Simulation summary

With GAM, we obtain for Cu3AgGa2Al2Te8 (C2, No. 5) (remark: doubtful: it includes the strain energy of another functional's geometry) a mixing enthalpy with respect to I-42m Cu2GaAlTe4 and I-42m Ag2GaAlTe4 of 3.579 meV atom⁻¹.

With PET-OMat-S (machine-learned potential), we obtain for neutral B_i in Ti11Sb5 (C2, No. 5) (32-atom supercell, Sb-rich conditions) an E_form of 1.36 eV.

With hybrid DFT (HSE06), we obtain for the CrB-type SrGe (001) surface (Cmcm, No. 63) (18.6 Å thick) a work function of 2.77 eV.

Calculations on rock-salt PuAs with r²SCAN-L yield a N(E) within ~0.2 eV of EF of 1.844 states/eV per atom, an average electron speed at the Fermi level of 1.147 10⁵ m/s, an electron spin polarization in an energy window around EF of 96.79 % and a maximum local spin moment of 4.947 μB. Measurements on it find an ordered moment of 0.75 μB (for Pu, at a low temperature, by neutron diffraction, on a single crystal).

Calculations on the Zr2Ni2GaSb (110) surface (I-42d, No. 122) (10.5 Å thick) with TASK yield an electron affinity χ of 3.41 eV.

Calculations on the Ba9Ga4 (110) surface (I4/m, No. 87) (9.4 Å thick) with DFT (PBEsol) yield a N(E) within ~0.2 eV of EF of 1.371 states/eV per atom.

With DFT (PBEsol), we obtain for CdHg6SeTe2S4 (Cm, No. 8) a polycrystalline transverse sound velocity of 1.373 km/s and an elastic Debye temperature θD of 151.7 K.

With PET-OMat-S (machine-learned potential), we obtain for Sc4C2SbAs (Amm2, No. 38) an average volume per atom of 17.3 Å³ per atom.

With r²SCAN+rVV10, we obtain for O_S in CoAsS (Pmn2_1, No. 31) (1/8 substitution) (remark: doubtful: it includes the strain energy of another functional's geometry) a substitutional energy of 0.03 eV.

With r²SCAN-L, we obtain for PtAg4Cu3 (Pmmm, No. 47) a N(E) within ~0.4 eV of EF of 0.271 states/eV per atom.

Calculations on neutral V_Y in YSeF (P4/nmm, No. 129) (24-atom supercell) with DD-RSH-CAM (remark: doubtful) yield a calculated widest DOS gap near the Fermi level EF of 2.034 eV, a net μ_spin per cell of 0.500 μB and a maximum local spin moment of 0.102 μB.

Calculations on Sn_Sb in YGa2Sb (P4/mmm, No. 123) (1/8 substitution) with r²SCAN+SOC (remark: doubtful: it includes the strain energy of another functional's geometry) yield a substitutional energy of 0.12 eV.